ZrTe₃O₈ (space group #206)
functional: HSEsol
unit cell dimension a: 11.257 Å
experimental value: a = 11.308 Å (293 K, diffraction)

magnesium silicide (space group #225), on the r2SCAN structure
functional: AFQMC, under hydrostatic pressure
remark: in a supercell of 12 atoms, carried to the infinite crystal by the RPA
bulk modulus: 57 GPa
experimental value: bulk modulus 55 GPa

wolframite indium niobate
functional: vdW-DF-cx
calculated Eg (direct): 3.38 eV

marcasite-type OsAs₂
functional: revPBE
V/N: 18 Å³/atom
experimental value: volume 16.66 Å³/atom (298 K, diffraction)